Computed values

[HSE06] Ba2LaTaO6 (C2/m, #12), Mn_Ta defect, 1 in 4: theoretical largest eigenvalue gap in the neighborhood of the Fermi level = 2.967 eV, theoretical energy of the lowest unoccupied state relative to the highest occupied state = 0.495 eV, total magnetic moment per cell = 2 μB, maximum atom-resolved spin moment = 2.724 μB
[HSE06] tetragonal perovskite PbTiO3, Ge_O defect (1-fold site), 1 in 18: theoretical largest eigenvalue gap in the neighborhood of the Fermi level = 0.883 eV, theoretical energy of the lowest unoccupied state relative to the highest occupied state = 0.883 eV, total magnetic moment per cell = 2 μB, maximum atom-resolved spin moment = 0.519 μB
[optB88-vdW+U] MgScInS4 (Imma): theoretical largest eigenvalue gap in the neighborhood of the Fermi level = 0.710 eV, theoretical energy of the lowest unoccupied state relative to the highest occupied state = 0.710 eV
[HSEsol] Ag2CuPTe4 (I-4, #82): theoretical largest eigenvalue gap in the neighborhood of the Fermi level = 0.612 eV, theoretical energy of the lowest unoccupied state relative to the highest occupied state = 0.612 eV
[r2SCANh] ferroelectric RDP (RbH2PO4): theoretical largest eigenvalue gap in the neighborhood of the Fermi level = 6.913 eV, theoretical energy of the lowest unoccupied state relative to the highest occupied state = 6.913 eV
[HISS] GaS2 (P-1, #2): theoretical largest eigenvalue gap in the neighborhood of the Fermi level = 2.644 eV, theoretical energy of the lowest unoccupied state relative to the highest occupied state = 2.644 eV
[GW (G0W0 from HSE06)] YTiNO2 (I212121): theoretical largest eigenvalue gap in the neighborhood of the Fermi level = 2.576 eV, theoretical energy of the lowest unoccupied state relative to the highest occupied state = 2.576 eV
[r2SCAN+rVV10] HgMnO3 (R-3, #148), H_i^0 defect, 30-atom cell: theoretical largest eigenvalue gap in the neighborhood of the Fermi level = 0.597 eV, theoretical energy of the lowest unoccupied state relative to the highest occupied state = 0.597 eV
[r2SCAN+rVV10] gamma-MnP4, Fe_Mn defect (site 2 of 2), 1 in 8: theoretical largest eigenvalue gap in the neighborhood of the Fermi level = 0.630 eV, theoretical energy of the lowest unoccupied state relative to the highest occupied state = 0.630 eV [measured: undoped MnP4 (monoclinic 8-layer (8L), C2/c): band gap 0.28 eV (single crystal, thermal gap, twice the resistivity activation energy, resistivity vs temperature)]
[HSE06] Sr2MnSi2O7 melilite, Si_Mn^0 defect, 48-atom cell (remark: doubtful: the moment doesn't fit the electron count, so bands are partly filled on this k-mesh): theoretical largest eigenvalue gap in the neighborhood of the Fermi level = 2.690 eV, theoretical energy of the lowest unoccupied state relative to the highest occupied state = 0.000 eV, total magnetic moment per cell = 14.75 μB, maximum atom-resolved spin moment = 4.288 μB
[LDA+U] CuAuF5 (C2/c, #15), O_F defect (next to 1 Au), 1 in 20 (remark: doubtful): theoretical largest eigenvalue gap in the neighborhood of the Fermi level = 0.617 eV
[HSE06] GdWO4Cl (C2/m, #12), Br_Cl defect, 1 in 4: theoretical largest eigenvalue gap in the neighborhood of the Fermi level = 4.117 eV, theoretical energy of the lowest unoccupied state relative to the highest occupied state = 4.117 eV, total magnetic moment per cell = 28 μB, maximum atom-resolved spin moment = 6.942 μB
[DD-PBE0] RbNaS (P4/nmm, #129), Pb_Na defect, 1 in 8 (remark: doubtful: the moment doesn't fit the electron count, so bands are partly filled on this k-mesh): theoretical largest eigenvalue gap in the neighborhood of the Fermi level = 2.501 eV, theoretical energy of the lowest unoccupied state relative to the highest occupied state = 0.000 eV, total magnetic moment per cell = 0.750 μB, maximum atom-resolved spin moment = 0.174 μB
[HSE06] AgBC4N4 (P-43m), Ga substituting for N, 1 in 16: theoretical largest eigenvalue gap in the neighborhood of the Fermi level = 2.989 eV, theoretical energy of the lowest unoccupied state relative to the highest occupied state = 2.989 eV, total magnetic moment per cell = 2 μB, maximum atom-resolved spin moment = 0.790 μB
[DD-r2SCANH] MgAl2Se4 (I-42m): theoretical largest eigenvalue gap in the neighborhood of the Fermi level = 3.817 eV, theoretical energy of the lowest unoccupied state relative to the highest occupied state = 3.817 eV
[AM05+U] cubic perovskite SrSiO3, Er_Sr defect, 1 in 8 (remark: doubtful): theoretical largest eigenvalue gap in the neighborhood of the Fermi level = 3.047 eV
[r2SCAN] Ga4AlAsSb4 (Imm2, #44), Al_Sb^0 defect (site 1 of 4), 30-atom cell (remark: doubtful: the moment doesn't fit the electron count, so bands are partly filled on this k-mesh): theoretical largest eigenvalue gap in the neighborhood of the Fermi level = 0.366 eV, theoretical energy of the lowest unoccupied state relative to the highest occupied state = 0.000 eV
[r2SCAN+D3(BJ)-ATM] BiSAt (P21/m): theoretical largest eigenvalue gap in the neighborhood of the Fermi level = 1.641 eV, theoretical energy of the lowest unoccupied state relative to the highest occupied state = 1.641 eV
[DD-r2SCANH] Na2ZrF6 (P-31m, #162), Zr_i^0 defect, 27-atom cell: theoretical largest eigenvalue gap in the neighborhood of the Fermi level = 6.817 eV, theoretical energy of the lowest unoccupied state relative to the highest occupied state = 4.072 eV, total magnetic moment per cell = 2 μB, maximum atom-resolved spin moment = 0.380 μB
[PBEsol] GaAl2As2Sb (P1), neutral Al vacancy (site 3 of 4), 48-atom cell: theoretical largest eigenvalue gap in the neighborhood of the Fermi level = 0.222 eV, theoretical energy of the lowest unoccupied state relative to the highest occupied state = 0.000 eV
[HSE06] Pt2AgSe4 (P2/m), Br substituting for Se (next to 1 Ag and 3 Pt), 1 in 16: theoretical largest eigenvalue gap in the neighborhood of the Fermi level = 0.600 eV, theoretical energy of the lowest unoccupied state relative to the highest occupied state = 0.000 eV
[HSE06] Cd4S3Se (R3m, #160), Hg_Cd defect (site 1 of 8), 1 in 24: theoretical largest eigenvalue gap in the neighborhood of the Fermi level = 1.577 eV, theoretical energy of the lowest unoccupied state relative to the highest occupied state = 1.577 eV
[HSE12s] Ga2AlBN4 (P-42m, #111), Va_Ga^0 defect, 32-atom cell: theoretical largest eigenvalue gap in the neighborhood of the Fermi level = 1.815 eV, total magnetic moment per cell = 3 μB, maximum atom-resolved spin moment = 0.485 μB
[HSE06] Al6P3AsSb2 (P3m1): theoretical largest eigenvalue gap in the neighborhood of the Fermi level = 0.789 eV, theoretical energy of the lowest unoccupied state relative to the highest occupied state = 0.789 eV
[GW (G0W0 from r2SCAN)] ZnIn2SnAs4 (I-42m, #121): theoretical largest eigenvalue gap in the neighborhood of the Fermi level = 0.330 eV, theoretical energy of the lowest unoccupied state relative to the highest occupied state = 0.330 eV
[HSE06] In4PAsSb2 (P-4m2, #115), As_P^0 defect, 32-atom cell: theoretical largest eigenvalue gap in the neighborhood of the Fermi level = 0.209 eV, theoretical energy of the lowest unoccupied state relative to the highest occupied state = 0.209 eV
[GW (G0W0 from PBE)] ScGaN2 (R-3m), neutral Ga-on-Sc antisite, 28-atom cell: theoretical largest eigenvalue gap in the neighborhood of the Fermi level = 2.807 eV, theoretical energy of the lowest unoccupied state relative to the highest occupied state = 2.807 eV
[r2SCAN] GaAl2As3 (P63mc, #186): theoretical largest eigenvalue gap in the neighborhood of the Fermi level = 1.530 eV, theoretical energy of the lowest unoccupied state relative to the highest occupied state = 1.530 eV
[r2SCAN] Cs2MoF6 (P-3m1, #164): theoretical largest eigenvalue gap in the neighborhood of the Fermi level = 4.063 eV, theoretical energy of the lowest unoccupied state relative to the highest occupied state = 0.568 eV
[HSE06] MgCd4SeTe4 (Cm, #8), Mg_i^0 defect, 30-atom cell: theoretical largest eigenvalue gap in the neighborhood of the Fermi level = 0.886 eV, theoretical energy of the lowest unoccupied state relative to the highest occupied state = 0.867 eV
[HSE06] t-LaVO4, Nb_La defect, 1 in 6: theoretical largest eigenvalue gap in the neighborhood of the Fermi level = 3.523 eV, theoretical energy of the lowest unoccupied state relative to the highest occupied state = 0.680 eV [measured: undoped LaVO4 (monoclinic monazite, P21/c): band gap 3.5 eV (powder)]
[DD-r2SCANH] BaCuAsS4 (I-4), Se substituting for S, 3.12% Se (remark: doubtful: the k-mesh, or the interpolation on it, may be too coarse): theoretical largest eigenvalue gap in the neighborhood of the Fermi level = 2.366 eV, theoretical energy of the lowest unoccupied state relative to the highest occupied state = 2.366 eV